crystal	space group	experiment	functional	remark	result
orthorhombic arsenic(III) telluride	#62	As2Te3 (C2/m): band gap 1.0 eV (298 K)	r²SCAN+rVV10	-	theoretical minimum direct energy gap 0.50 eV
rosiaite-type calcium metaantimonate	-	band gap 5.0 eV (powder, optical)	r²SCANh	-	theoretical minimum direct energy gap 5.04 eV; theoretical Eg^SOC 4.69 eV; crystallographic density Dx 5.28 g/cm3; decomposition energy (negative if stable) -77 meV/atom
monoclinic Ag₂P₃ (silver phosphide)	#12	-	r²SCAN	-	theoretical minimum direct energy gap 1.16 eV
hexagonal KSnSb (potassium tin antimonide)	#186	band gap 0.54 eV (powder, diffuse reflectance)	HSE06+D3	-	theoretical minimum direct energy gap 1.05 eV; theoretical Eg^SOC 0.69 eV; crystallographic density Dx 4.53 g/cm3; decomposition energy (negative if stable) -31 meV/atom
tetragonal Ga₂SbP	#122	-	HSE06+D3	-	theoretical minimum direct energy gap 1.75 eV; crystallographic density Dx 5.21 g/cm3; decomposition energy (negative if stable) 33 meV/atom
alpha-manganese(II) molybdate	#12	density 4.02 g/cm³ (α)	r²SCANh	-	theoretical minimum direct energy gap 3.10 eV; crystallographic density Dx 4.19 g/cm3; decomposition energy (negative if stable) 11 meV/atom
cubic BAs	F-43m	smallest direct gap 4.12 eV (298 K, ellipsometry)	HSE	-	theoretical minimum direct energy gap 4.11 eV
rhombohedral GST-124	#160	GeSb2Te4 (stable, layered, R-3m): density 6.467 g/cm³ (calculated from lattice parameters)	HSE06+D3	-	theoretical minimum direct energy gap 0.22 eV; crystallographic density Dx 6.62 g/cm3; decomposition energy (negative if stable) 9 meV/atom
orthorhombic magnesium metastannate	#62	MgSnO3 (phase not stated): optical gap 3.38 eV (film, direct allowed, spray-deposited from 1:1 Mg:Sn solution, annealed at 500 C, Tauc plot)	HSE	-	theoretical minimum direct energy gap 4.08 eV; theoretical Eg^SOC 4.07 eV; crystallographic density Dx 5.81 g/cm3; decomposition energy (negative if stable) 82 meV/atom
CuGa2AsSe2	I-4m2	-	HSE	-	theoretical minimum direct energy gap 0.94 eV
ZnAlON	Pmc21	-	HSE	-	theoretical minimum direct energy gap 3.86 eV; crystallographic density Dx 4.59 g/cm3; decomposition energy (negative if stable) 9 meV/atom
rhombohedral MgTiN₂ (magnesium titanium nitride)	#166	-	r²SCAN	-	theoretical minimum direct energy gap 1.72 eV
orthorhombic strontium indium oxide	#62	band gap 3.6 eV (tunnel structure)	HSE	-	theoretical minimum direct energy gap 3.52 eV
LiIO3	P63	band gap 4.37 eV (room-temperature experimental gap)	HSE	-	theoretical minimum direct energy gap 5.33 eV; theoretical Eg^SOC 5.19 eV
CaWN3	C2/m	-	HSE	-	theoretical minimum direct energy gap 1.47 eV
cubic In₄As₃P	#215	-	HSE	-	theoretical minimum direct energy gap 0.65 eV
monoclinic Sr₂DyTaO₆ (strontium dysprosium tantalum oxide)	#14	-	HSE	4f levels left out	theoretical minimum direct energy gap 5.56 eV
rhombohedral Sr₃GeN₃	#148	-	HSE	-	theoretical minimum direct energy gap 1.19 eV; theoretical Eg^SOC 0.81 eV; crystallographic density Dx 4.75 g/cm3; decomposition energy (negative if stable) -6 meV/atom
rhombohedral MgSb₂Te₄	#166	-	HSE	-	theoretical minimum direct energy gap 0.77 eV
monoclinic ZnGa₂TeS₃	#10	-	HSE	-	theoretical minimum direct energy gap 1.32 eV
orthorhombic CaBe₂Te₃ (calcium beryllium telluride)	#44	-	HSE	-	theoretical minimum direct energy gap 2.39 eV; theoretical Eg^SOC 2.17 eV; crystallographic density Dx 4.34 g/cm3; decomposition energy (negative if stable) 189 meV/atom
PKU-5 (Al4B6O15)	-	-	r²SCAN0	-	theoretical minimum direct energy gap 9.16 eV; crystallographic density Dx 2.85 g/cm3; decomposition energy (negative if stable) -6 meV/atom
monoclinic PbCu₂O₂ (lead copper oxide)	#15	band gap 1.7 eV (powder, optical measurement)	HSE	-	theoretical minimum direct energy gap 1.72 eV; theoretical Eg^SOC 1.47 eV
tetragonal intermetallic OsGa₃	#136	-	HSE	-	theoretical minimum direct energy gap 1.48 eV
monoclinic AgTa₃O₈ (silver tantalum oxide)	#14	-	r²SCAN	-	theoretical minimum direct energy gap 2.71 eV
rhombohedral Mg₄ZnSe₅ (magnesium zinc selenide)	#160	-	HSE	-	theoretical minimum direct energy gap 3.05 eV
Zn2AuAlS4	I-42m	-	HSE	-	theoretical minimum direct energy gap 2.49 eV; theoretical Eg^SOC 2.42 eV; crystallographic density Dx 4.91 g/cm3; decomposition energy (negative if stable) 67 meV/atom
rhombohedral Cd₅SeS₄	#160	-	HSE	-	theoretical minimum direct energy gap 1.71 eV
rhombohedral Bi₂CuFeO₆ (bismuth copper iron oxide)	#146	-	r²SCANh	-	theoretical minimum direct energy gap 1.56 eV; crystallographic density Dx 8.78 g/cm3; decomposition energy (negative if stable) 60 meV/atom
orthorhombic Tb₃GaO₆ (terbium gallium oxide)	#36	-	r²SCANh	4f levels left out	theoretical minimum direct energy gap 5.34 eV
2H-copper(I) aluminate	-	CuAlO2 (rhombohedral, R-3m): density 5.104 g/cm³ (X-ray)	HSE	-	theoretical minimum direct energy gap 3.94 eV; crystallographic density Dx 5.11 g/cm3; decomposition energy (negative if stable) -35 meV/atom
rhombohedral MgHfF₆ (magnesium hafnium fluoride)	#148	-	HSE	-	theoretical minimum direct energy gap 9.91 eV